| Crystal | Symmetry | Case | Theory | Calculated band gap [eV] | expt. |
|---|---|---|---|---|---|
| zinc-blende CdSe | F-43m | (111) in-plane biaxial strain of +1.5% | GW (G0W0 from PBE) | 1.1 | unstrained CdSe (sphalerite, F-43m): band gap 1.7 eV (300 K, direct) |
| wurtzite InP | P63mc | - | GW (G0W0 from LDA) | 1.3 | InP (P63mc): band gap 1.42 eV (nanostructure, 300 K, photoluminescence) |